Task: estimate the DFT (PBEsol) result for a sheet of AgGaSeTe.
Answer: average nearest-neighbor distance 2.529 Å, thickness t measured between outermost atomic centres 4.330 Å, lattice constant a 4.132 Å and average distance from the Ag site to its 4 nearest neighbors 2.467 Å

Q: What does PET-MAD-S 1.6 (machine-learned potential) give for Cd3MgS3Se (Pm, no. 6)?
A: The modulus of rigidity (Hill average) is 16.85 GPa and the modulus of elasticity (Hill average) is 46.00 GPa.

Q: What does PET-MAD-S 1.6 (machine-learned potential) give for B2 GaRu?
A: The volume is 13.5 Å³/atom.
In the lab, GaRu (Pm-3m) shows a volume of 13.64 Å³/atom (diffraction).

Task: estimate the DFT (PBEsol) result for PtNiGe (Pmn21).
Answer: ΔH_f -0.33 eV per atom

Q: What does DFT (PBEsol) give for Zn3CdMg2Te6 (P3m1, no. 156)?
A: The ΔH_f is -0.52 eV per atom.

Q: What does DFT (PBEsol) give for K2SbNbO6 (Pmm2, no. 25) (remark: without LO-TO splitting)?
A: The highest optical phonon frequency at Γ is 787 1/cm.

Task: estimate the DFT-LDA result for Sn2SrCaTi4O12 (I4/mmm).
Answer: ΔH_f -3.02 eV per atom

Q: What does r2SCAN meta-GGA give for Sn2Au2AgIn (Immm, no. 71)?
A: The DOS within ~0.2 eV of E_F is 0.390 states/eV per atom.

Task: estimate the PET-OMat-S (machine-learned potential) result for SnPbSeTe (P4/mmm, no. 123) (+1% [110] uniaxial strain).
Answer: energy difference ΔE with respect to the unstrained lattice 0.951 meV per atom and axial stress under uniaxial loading (tensile positive) 0.943 GPa

Task: estimate the GW (G0W0 from PBE) result for zinc-blende Si0.5Ge0.5 ((001) in-plane biaxial strain of -1.5%).
Answer: calculated electronic band gap 0.86 eV
When Si0.5Ge0.5 (alloy, amorphous) is measured, the optical gap is 1.45 eV (film, hydrogenated a-Si,Ge:H, about 50 at.% Ge, glow discharge, Tauc plot).

Task: estimate the HSE06 hybrid DFT result for ZrGeSi2O8 (P3m1, no. 156) (keeping the TiGeSi2O8 lattice).
Answer: calculated E_g^dir 5.968 eV

Q: What does DFT (PBEsol) give for a sheet of Mo2ReS5Se (+1.6% biaxial strain in its plane) (remark: doubtful)?
A: The E_vac − E_F is 4.19 eV.

Q: What does DFT (PBEsol) give for half-Heusler CoTiSb (F-43m, no. 216)?
A: The volume is 16.4 Å³/atom.

Q: What does PET-MAD-S 1.6 (machine-learned potential) give for Ag2CuSn (P21/m)?
A: The ΔH_f is 0.07 eV per atom.

Task: estimate the r2SCAN+rVV10 result for Sb3AsSe3 (R3m) (-2.4% uniaxial strain along [1-100]).
Answer: calculated electronic band gap 1.26 eV

Task: estimate the DFT-LDA result for Sn2AuCu2Ag (I4mm, no. 107) (at 1.5 GPa).
Answer: DOS within ~0.2 eV of E_F 0.309 states/eV per atom

Q: What does DFT (PBE) give for NbMoN2 (P4/mmm, no. 123)?
A: The calculated electronic band gap is 0.00 eV.

Task: estimate the PBE+D3(BJ) result for VNb2TaO10 (Pm, no. 6) (+0.75% [100] uniaxial strain).
Answer: volume 12.4 Å³/atom

Task: estimate the SevenNet-l3i5 (machine-learned potential) result for AlGa2Sb3 (P3m1, no. 156).
Answer: bulk modulus B_0 31 GPa

Task: estimate the r2SCAN meta-GGA result for AgNbZrLi (Pmm2, no. 25) ((100) in-plane biaxial strain of +1%).
Answer: DOS within ~0.2 eV of E_F 0.879 states/eV per atom and half-trace of the in-plane stress tensor (compression negative) 1.312 GPa

Q: What does DFT (PBEsol) give for Cu2Ni2Ru (C2/m, no. 12) ((100) in-plane biaxial strain of -3%)?
A: The lattice constant a is 7.939 Å, the b is 3.440 Å, the lattice constant c is 5.490 Å, the mass density is 10.25 g/cm3, the average nearest-neighbor distance is 2.433 Å and the smallest first-neighbour distance of nickel is 2.430 Å.

Task: estimate the PBEsol+D3 result for Ga3AlN4 (P3m1).
Answer: harmonic average of the effective mass of holes over crystal directions 0.520 mₑ

Q: What does DFT (PBE) give for AlCu2Pt (C2/m, no. 12)?
A: The volume is 13.6 Å³/atom.

Q: What does DFT-LDA give for ZnGeTe2 (R-3m, no. 166)?
A: The Θ_D (elastic) is 237.3 K.